First-principles data

formula	symmetry	system	method	remark	result	experimental value
CaPdSn2(001) surface	No. 63	terminated by Sn over CaPd	DFT (r2SCAN)	-	electron work function 4.25 eV	-
two-layer pseudowollastonite (calcium metasilicate)	No. 15	La incorporated on the Ca sublattice (La_Ca), Wyckoff position 8f (0.09, 0.24, 0.5), at the chemical potential limit most favorable to the defect	r2SCAN with HSE06 band edges	further charges may be stable	defect formation energy at the valence band maximum (q = +1) -4.09 eV; defect formation energy at the valence band maximum (q = -1) 7.82 eV	-
SrMnI4	No. 12	-	r2SCAN+U+rVV10	-	heat of formation -1.35 eV atom⁻¹	-
lanthanum fluorocarbonate (La(CO3)F)	No. 189	missing O atom (v_O), 3g site at (0.42, 0, 0.5)	r2SCAN with HSE06 band edges	The perfect crystal gains by a distortion that a defect or a carrier set off in another calculation, so it is probably unstable at 0 K, and these numbers are for the undistorted form	N_unpaired (q = +2) 0.00; N_unpaired (q = +1) 1; N_unpaired (q = 0) 0.00; N_unpaired (q = -1) 1; N_unpaired (q = -2) 0.00	-
HgZn3Te4	No. 31	vanadium incorporated on the Zn sublattice, site at 0 0.83 0.5, multiplicity 2, Wyckoff letter a	hybrid DFT (HSE06)	-	donor level (0/1+) above Ev 0.53 eV; donor level (0/1+) below Ec 1.11 eV	-
SrCo(AsO4)(OH)	No. 19	(110) surface plane, terminated by O over O, Sr and AsO2	r2SCAN+U	-	surface energy 0.83 J/m2	-
tin telluride (SnTe)	No. 62	Co incorporated on the Sn sublattice (Co_Sn), Δμ at the growth limit of lowest defect ΔHf	r2SCAN+rVV10 with HSE06 band edges	-	defect formation energy at the valence band maximum (q = +1) 1.61 eV; defect formation energy at the valence band maximum (q = 0) 1.43 eV; defect formation energy at the valence band maximum (q = -1) 1.72 eV; defect formation energy at the valence band maximum (q = -2) 2.53 eV; defect formation energy at the valence band maximum (q = -3) 3.26 eV	-
alpha-quartz SiO2	P3221	Ga on Si's site next to Ge on Si's site	PBE0	-	pairing energy (energy released on pairing) for Ga_Si^{×} + Ge_Si^{×} -> (Ga_Si-Ge_Si)^{×} 0.05 eV	-
FeCoAl2(112) surface	No. 139	terminated by FeCoAl2 over FeCoAl2	DFT (r2SCAN)	-	electron work function 4.57 eV	-
monoclinic zirconia	No. 14	C–Ga defect pair (C_O–Ga_Zr)	DFT (r2SCAN)	-	triple donor level (2+/3+) above Ev 2.30 eV; double donor level (1+/2+) above Ev 2.44 eV; transition level (3-/1+) above Ev 2.68 eV	-
Cr3Rh(100) surface	No. 223	terminated by Cr2Rh over Cr	DFT (r2SCAN)	-	electron work function 4.40 eV	-
wurtzite-derived Mg2SbN3	Cmc21	Sb on N's site, site 8b at 0.16 0.17 0.39, in equilibrium with the phases into which the crystal would decompose	r2SCAN with HSE06 band edges	further charges may be stable	formation energy with the Fermi level at midgap 4.24 eV	-
MgGa2(0001) surface	No. 194	terminated by Ga over Ga	DFT (r2SCAN)	-	electron work function 4.18 eV	-
C4H6CaN6O8P2	No. 14	-	r2SCAN+rVV10	-	χ (monolayer) 2.33 eV; layer thickness d (between outermost atomic centres) 8.38 angstrom; interlayer distance in the bulk crystal 8.40 angstrom; nearest atom-pair distance across the interlayer gap 1.77 angstrom	-
SrZnNiF6	P-31c	(10-11) surface, ending in F over F and Ni, from the bulk band edges	hybrid DFT (HSE06)	-	ionization potential 8.16 eV	-
GaTeI	No. 31	-	r2SCAN+rVV10	-	computed energy band gap of an isolated layer 2.02 eV; computed minimum vertical band gap of the free-standing layer 2.20 eV; computed monolayer band gap with spin-orbit coupling 1.83 eV	-
Al2Sn(BO3)2F2	No. 141	N incorporated on the O sublattice (N_O), 16h position, fractional coordinates 0, 0.01, 0.88	r2SCAN with HSE06 band edges	further charges may be stable	acceptor level (1-/0) above Ev 2.17 eV; acceptor level (1-/0) below Ec 3.16 eV	-
Zn4TeSe3	No. 160	Li incorporated on the Zn sublattice (Li_Zn), at (0, 0, 0.75) on Wyckoff site 3a, growth optimized to form this defect	r2SCAN+rVV10 with HSE06 band edges	-	formation energy with the Fermi level at midgap -0.20 eV	-
orthorhombic MnAl6	-	dilute-limit Ca incorporation	DFT (r2SCAN)	it replaces Al; with a chemical potential of 0.0 eV for the replaced atom	solution enthalpy referenced to the pure solute element 0.90 eV	-
m-hafnium oxide	-	Ca–Lu defect pair (Ca_Hf–Lu_Hf)	DFT (r2SCAN)	the host may rearrange around Ca_Hf–Lu_Hf(-1); the host may rearrange around Ca_Hf(0)	pairing energy (energy released on pairing) for Ca_Hf^{×} + Lu_Hf′ -> (Ca_Hf-Lu_Hf)′ 0.43 eV	-
defect chalcopyrite zinc aluminum selenide	-	Se-on-Al antisite defect (Se_Al), Wyckoff position 2b at (0, 0, 0.5)	r2SCAN with HSE06 band edges	further charges may be stable	N_unpaired (q = +1) 0.00; N_unpaired (q = 0) 1; N_unpaired (q = -1) 0.00; N_unpaired (q = -2) 1; N_unpaired (q = -3) 0.00	-
lacunar spinel GeV4S8(210) surface	-	terminated by S (out of VS) over S (out of 3 S), V, 2 S (out of 3 S), V (out of VS) and Ge, from the bulk band edges	DFT (r2SCAN)	-	electron affinity (EA) 5.24 eV	-
PbSe0.743Po0.257	Fm-3m	random alloy	r2SCAN+rVV10	-	mean Pb–Se NN distance 3.10 angstrom; mean Pb–Po NN distance 3.25 angstrom	-
orthorhombic tin tungstate	-	-	DFT (r2SCAN)	-	computed Eg^dir (with SOC) 1.49 eV	SnWO4 (β (cubic), P213): band gap 2.7 eV (direct, approximate)
B20 nickel monosilicide(100) surface	No. 198	terminated by NiSi over NiSi	DFT (r2SCAN)	-	electron work function 4.74 eV	NiSi (Pnma): work function 4.82 eV
CsHoZnTe3	No. 63	F incorporated on the Te sublattice (F_Te), Wyckoff position 8f (0, 0.38, 0.56), at the chemical potential limit most favorable to the defect	r2SCAN+rVV10 with HSE06 band edges	further charges may be stable	defect formation energy at the valence band maximum (q = +1) 0.52 eV; defect formation energy at the valence band maximum (q = -1) 3.21 eV	-
baddeleyite titanium dioxide(001) surface	-	terminated by O over O and Ti, from the bulk band edges	hybrid DFT (HSE06)	-	ionization potential 8.58 eV	TiO2 (P42/mnm): ionisation energy 7.36 eV (single crystal, (001) face, photoelectron spectroscopy)
Ca4LaO(BO3)3	Cm	Ca vacancy, site 4b at 0.13 0.32 0.34	r2SCAN with HSE06 band edges	further charges may be stable	emission linewidth at 300 K for electron capture by the -1 charge state 0.77 eV	-
Ba2AlNbO6	Fm-3m	neutral O vacancy, O-rich	DFT (r2SCAN)	-	E_f (unrelaxed) 6.92 eV; net magnetic moment change Δμ 0.0 μB	-
majindeite (Mg2Mo3O8)	-	missing Mg atom (v_Mg), growth environment in which the defect forms most readily, lattice site 2b (1/3, 2/3, 0)	r2SCAN with HSE06 band edges	-	formation energy with the Fermi level at midgap 2.25 eV	-
Al2BiAs(101) surface	No. 122	terminated by a half layer of Bi over Al, from the bulk band edges	r2SCAN+rVV10	-	ionization potential 4.77 eV	-
Cu2InAlTe4	I-42m	Mg on In's site, in the growth that favours it most	r2SCAN+rVV10 with HSE06 band edges	-	defect formation energy at the valence band maximum (q = 0) 0.57 eV; defect formation energy at the valence band maximum (q = -1) 0.62 eV	-